[GGA-PBE] Zn2SSe (P-4m2, no. 115), (001) plane strained biaxially by +2%, remaining dimensions unchanged (remark: without LO-TO splitting): highest zone-center phonon = 254 cm-1
[GGA-PBE] Ta5V2Fe6 (R-3m, no. 166): formation energy = -0.2 eV/atom
[LDA] Ag2FCl (P4/mmm): formation energy = -0.7 eV/atom
[SevenNet-0 (machine-learned potential)] TiWCoAl3 (Amm2, no. 38) (remark: doubtful: it relaxed to a cell whose proportions differ from the given one's by over 8%): lowest optical phonon at the zone centre (negative if imaginary) = 91.52 cm⁻¹
[GGA-PBEsol] wurtzite copper(I) chloride, (0001) plane strained biaxially by +3%, remaining dimensions unchanged: mean distance to the nearest neighbour = 2.328 Å, shortest distance from Cl to its first shell of neighbours = 2.328 Å, longest distance from Cl to its first shell of neighbours = 2.341 Å
[MACE-MPA-0 (machine-learned potential)] SnGe2SeTe2 (P3m1, no. 156): lowest optical phonon at the zone centre (negative if imaginary) = 47.66 cm⁻¹
[GGA-PBE] CrVO4-type PVO4 (Cmcm, no. 63) (remark: not the ground state): longest distance from V to its first shell of neighbours = 2.111 Å
[LDA] NiAs-type chromium monotelluride, shear strain of +0.75% between the [11-20] and [0001] directions: density of states within about 0.2 eV of the Fermi level = 0.737 states/eV per atom, mean Fermi velocity = 3.737 10⁵ m/s, spin polarisation near the Fermi level = 37.68 %, largest spin moment on one atom = 3.377 μB, energy relative to the unstrained cell = 0.200 meV/atom, shear stress = 0.412 GPa [lab value: unstrained CrTe (NiAs type, P63/mmc): ordered moment = 2.45 μB (for Cr)]
[PET-MAD-S 1.6 (machine-learned potential)] In2NAs (P-4m2, no. 115), constrained to the In2NP lattice: bulk modulus = 110 GPa
[GGA-PBEsol] GeBi2S2Te2 (I-4m2, no. 119), 2 GPa: change in volume = -3.600 %
[HSE] BaSrHfTiO6 (P4/nmm), -2.25% biaxial strain in the (001) plane, other dimensions held: theoretical smallest direct gap = 3.432 eV
[MACE-MPA-0 (machine-learned potential)] HfSiC2 (P63mc, no. 186) (remark: doubtful: it relaxed to a cell whose proportions differ from the given one's by over 8%): bulk modulus = 154 GPa
[PET-OMat-S (machine-learned potential)] ZrTi4N5 (R-3m, no. 166), (10-10) biaxial strain, ε = +0.8%: volume = 10 Å³/atom
[LDA] Sb4As3I3 (C2/m), +1% biaxial strain in the (001) plane: density of states within about 0.2 eV of the Fermi level = 0.445 states/eV per atom, energy relative to the unstrained cell = 0.979 meV/atom, mean in-plane stress, positive in tension = 0.575 GPa
[GGA-PBEsol] NbN (Fm-3m): shear modulus (Hill average) = 136.0 GPa, Young's modulus (Hill average) = 359.4 GPa, elastic constant C11 = 712.3 GPa, elastic constant C12 = 146.3 GPa, elastic constant C44 = 79.24 GPa, Poisson's ratio (Hill average) = 0.321 [lab value: shear modulus = 165 GPa (Voigt average of elastic constants measured by neutron scattering), Young's modulus = 400 GPa (sound velocity), C11 = 608 GPa (295 K, neutron scattering), C12 = 134 GPa (295 K, neutron scattering), C44 = 117 GPa (295 K, neutron scattering), Poisson's ratio = 0.26 (sound velocity)]
[MACE-MPA-0 (machine-learned potential)] YScGaN3 (I4mm, no. 107), constrained to the YScInN3 lattice: lowest optical phonon at the zone centre (negative if imaginary) = -243.2 cm⁻¹
[LDA] Mn3S2Se (I-4m2, no. 119), (001) biaxial strain, ε = -1.2% (remark: not the ground state; doubtful): density of states within about 0.2 eV of the Fermi level = 0.199 states/eV per atom, spin polarisation near the Fermi level = -26.07 %
[LDA] PZT 50/50 (P4/mmm, no. 123), 2.5 GPa: volume = 13 Å³/atom
[PET-OMat-S (machine-learned potential)] In3Ga2P4As (Imm2, no. 44): volume = 25 Å³/atom
[r²SCAN] LaCuO3 (Pm-3m), started as P4/mmm: formation energy = -2.3 eV/atom
[PBE+D3(BJ)] ZrTiN2Cl2 (Pmm2) (remark: doubtful): mean electronic relative permittivity = 6.977
[PBE+D3(BJ)] Mo2ReS6 (P3m1, no. 156), 1 GPa (remark: doubtful): magnetic moment = 0.0 μB/atom
[SevenNet-l3i5 (machine-learned potential)] SiGe (R-3m, no. 166), (0001) biaxial strain, ε = -2%: energy relative to the unstrained cell = 9.284 meV/atom, mean in-plane stress, positive in tension = -3.468 GPa
[HSE06@PBE] Tl2ClBr (P4/mmm, no. 123): theoretical band gap = 2.7 eV